DFT results

With r2SCAN meta-GGA, we obtain for Na2CaGeCl6 [R3] (-2.25% biaxial strain in the (0001) plane) a strain normal to the (0001) plane of 2.579 %.
With r2SCAN meta-GGA, we obtain for Cd5PbSe6 [C2/m] a mean electron effective mass of 0.22 electron masses.
Calculations on Mo2SSeTe2 [R3m] (+1.2% biaxial strain in the (0001) plane) with rVV10 yield a calculated smallest direct gap of 0.761 eV.
Calculations on BaSe3 [Pc] with rev-vdW-DF2 yield a hole mass (harmonic mean over directions) of 0.188 m_e.
With DFT (PBEsol), we obtain for Si2CN4 [Aea2] (+1.5% shear strain between [001] and [100]) a static dielectric constant of 6.7.
Calculations on TaMoS3Te [P3m1] (+2% biaxial strain in the (0001) plane, other dimensions held) with r2SCAN+D3(BJ) yield a lowest optical phonon at the zone centre (negative if imaginary) of 23.14 cm⁻¹.
Calculations on WVC2 [Pmm2] with DFT (PBEsol) (remark: without LO-TO splitting) yield a highest zone-center phonon frequency of 650 cm⁻¹.
With r2SCAN+rVV10, we obtain for 3R-MoTe2 (+3% biaxial strain in the (0001) plane) a volume of 26.9 Å³ per atom. As measured, unstrained MoTe2 (P63/mmc) has a volume of 24.96 Å³/atom (diffraction).
Calculations on antiperovskite La3AlC with r2SCAN meta-GGA yield a formation energy of -0.31 eV per atom.
Calculations on ZrPb2 [P21/m] with HSE06 hybrid DFT yield a density of states within about 0.4 eV of the Fermi level of 0.323 states/eV per atom.
With HSE06 hybrid DFT, we obtain for ordered ZnS0.5Se0.25Te0.25 [P3m1] a calculated smallest direct gap of 1.235 eV and a hole mass (harmonic mean over directions) of 0.318 m_e.
Calculations on CaLaRu2Sn2 [P4mm] (+4.5% biaxial strain in the (001) plane) with HSE06 hybrid DFT yield a volume of 26.0 Å³ per atom.